{"compound": "cubic K₃S₄W", "space_group": "#217", "system": "(001) slab, 11.4 Å film", "method": "r²SCAN", "remark": "doubtful", "density of states N(E) averaged over approximately EF ± 0.2 eV [states/eV per atom]": 0.779}
{"compound": "Föppl-structure LiO", "method": "HSE06", "unit-cell edge length a [Å]": 3.119, "cell parameter along the c axis [Å]": 7.613, "measured": "a = 3.142, c = 7.65 Å (experimental geometry quoted from Föppl)"}
{"compound": "monoclinic BiO₇SbSi₂", "space_group": "#5", "method": "TPSS", "remark": "doubtful: the cell and its end members may not have kept one structure", "ΔH_mix relative to Bi₂Si₂O₇ (C2/m) and Sb₂Si₂O₇ (C2/m) [meV/atom]": -5.091}
{"compound": "CoGa2Al6", "space_group": "Immm", "method": "MACE-MPA-0 (machine-learned potential)", "VRH shear modulus G [GPa]": 28.57, "VRH-averaged elastic modulus E [GPa]": 76.30, "νH": 0.336, "polycrystalline longitudinal sound velocity [km/s]": 5.448, "aggregate shear-wave velocity VS [km/s]": 2.711, "θD^el [K]": 351.5}